Calculated properties

2H-silver nickelate (P6₃/mmc) by r2SCAN+rVV10 → density of states at the Fermi level 0.379 states/eV per atom, spin polarisation near the Fermi level 100 %, largest spin moment on one atom 0.966 μB; vs experimental value: AgNiO2 (2H hexagonal, charge-ordered sqrt3 x sqrt3 cell, P6322): ordered moment 1.522 μB (for Ni, 4 K, neutron powder diffraction)
Si1 Ti1 (Fm3̄m), -1.5% biaxial strain in (001), no Poisson relaxation by DFT (PBE) → density of states at the Fermi level 0.273 states/eV per atom, mean Fermi velocity 3.182 10⁵ m/s, mean in-plane stress, positive in tension -4.967 GPa
As1 I1 Zn2 (P6̄m2), under 2 GPa pressure by DFT (PBE) → density of states at the Fermi level 0.201 states/eV per atom, mean Fermi velocity 5.675 10⁵ m/s
I1 Sb1 Zn2 (P6̄m2) by r2SCAN+SOC → density of states at the Fermi level 0.279 states/eV per atom, mean Fermi velocity 6.746 10⁵ m/s